First-principles data

Formula; Symmetry; System; Theory; Remark; Calculated band gap [eV]; experiment
spinel MnIn2O4; -; (001) plane strained biaxially by -0.75%; AM05+U; -; 1.06; -
NiTi2S2Se2; C2/m; -; revPBE; -; 0.00; -
tetragonal Cu2FeSnSe4; #121; -; LDA; -; 0.00; Cu2FeSnSe4 (stannite, I-42m): optical gap = 1.18 eV (approximate, film grown at 400 C, UV-visible spectrophotometry)
pyrite-type SnO2; #205; -; PBE0@PBE; -; 3.11; SnO2 (P42/mnm): band gap = 3.6 eV (bulk)
orthorhombic Y2Sc2InGa2N7; #44; (010) plane strained biaxially by +2%; r²SCAN; -; 1.42; -
rhombohedral CaPbPt3O8; #160; -; HSE06@PBE; -; 1.72; -
orthorhombic Ca2ZrTiO6; #38; -; GGA-PBE; -; 3.03; -
orthorhombic perovskite BaTiO3; -; uniaxially strained by +1.5% along [001], zero transverse strain; GGA-PBEsol; -; 2.18; BaTiO3 (P4mm): band gap = 3.3 eV (n-type)
monoclinic GeSi2N4; #11; +2.4% uniaxial strain parallel to [001]; PBE0@PBE; -; 5.51; -
rhombohedral MgPbZn3S5; #160; -; rSCAN; -; 0.98; -
willemite-II Si3N4; -; -; LAK; -; 5.19; Si3N4 (amorphous): band gap = 5.0 eV (298 K)
monoclinic ZrNbMo2N4; #10; (001) plane strained biaxially by +1.5%; GGA-PBEsol; -; 0.00; -
trigonal MoReS4; #164; 0.5 GPa; PBE+D3(BJ); -; 0.00; -
monoclinic BiSbS3; #12; -; r²SCAN; -; 0.44; -
Bi4SeTe5; Cm; -; HSE06@PBE; doubtful: the step to a band edge, which was taken from another method's bands, may not hold here; 0.46; -
orthorhombic MoSnS4; #65; 3 GPa; r²SCAN; -; 0.00; -
In4TeSe2S; P3m1; -; PBE0; -; 1.54; -
rhombohedral Ag2TaNbO6; #146; (0001) plane strained biaxially by -1.5%; HSE; -; 3.00; -
rhombohedral KO3Cl; #160; -; GGA-PBEsol; -; 5.16; KO3Cl (P21/m): band gap = 8.0 eV (reflection and photoemission yield spectra)
hcp Re; P63/mmc; +1.6% uniaxial strain along [1-100], other dimensions held; LDA; -; 0.00; unstrained Re (P63/mmc): band gap = 0 eV (a metal, no gap)
tetragonal SrAl2ZrO6; #121; using the BaAl2ZrO6 cell parameters; HSE06@PBE; -; 4.65; -
rhombohedral BaZrPCl; #160; -; PW91; -; 0.00; -
CoNiSn4; R-3m; -; r2SCAN+rVV10; -; 0.00; -
CdHgS2; P-4m2; +1% uniaxial strain along [110]; PBE0@PBE; -; 1.85; -
HfTiO4; I-4m2; -; r2SCAN+rVV10; -; 2.65; HfTiO4 (orthorhombic, Pbcn): optical gap = 3.42 eV (film, annealed, indirect allowed transition, XPS Hf:Ti 0.38:0.62, optical absorption)
B2 YIr; -; -; GGA-PBEsol; -; 0.00; -
orthorhombic PdAuSn4Sb4; #21; -; LDA; -; 0.00; -
orthorhombic AgLiMn2O4; #25; -; GGA-PBEsol; -; 0.00; -
Ti7NiSi8; Pm; -; LDA; -; 0.00; -
monoclinic Al7Ga2P3As6; #8; -1.5% uniaxial strain parallel to [100]; HSE06@PBE; -; 1.89; -
orthorhombic HfTaNb2Si4; #47; -; PW91; -; 0.00; -
Zr3Si3N8; C2; at 8 GPa; HSE06@PBE; -; 2.77; -